{"compound": "copper monotelluride (CuTe)", "space_group": "Fm-3m", "measured": "CuTe (Pmmn): formation enthalpy -23.19 kJ/mol (powder, 298 K, high-speed emf)", "method": "rev-vdW-DF2", "enthalpy of formation [eV/atom]": 0.01}
{"compound": "InGa2N3", "space_group": "Imm2", "method": "PBEsol", "remark": "doubtful: it includes the strain energy of another functional's geometry", "enthalpy of formation [eV/atom]": -0.38}
{"compound": "zirconium nitride (ZrN)", "space_group": "P6_3/mmc", "measured": "ZrN (Fm-3m): formation enthalpy -87 kcal/mol (298 K)", "method": "PBE", "enthalpy of formation [eV/atom]": -1.71}
{"compound": "ReMoS2Se2", "space_group": "Pm", "method": "optB86b-vdW", "remark": "doubtful: it includes the strain energy of another functional's geometry", "enthalpy of formation [eV/atom]": -0.58}
{"compound": "SiC", "space_group": "P63/mmc", "measured": "SiC (3C, F-43m): formation enthalpy -66.9 kJ/mol (300 K)", "method": "revTPSS", "enthalpy of formation [eV/atom]": 0.31}
{"compound": "Hf2TiSe6", "space_group": "P-3m1", "method": "PBEsol", "remark": "doubtful: it includes the strain energy of another functional's geometry", "enthalpy of formation [eV/atom]": -1.25}
{"compound": "BaMnAsCl", "space_group": "Cm", "method": "rev-vdW-DF2", "enthalpy of formation [eV/atom]": -1.06}
{"compound": "YSc4AlN6", "space_group": "P4mm", "method": "MACE-MPA-0 (machine-learned potential)", "enthalpy of formation [eV/atom]": -1.67}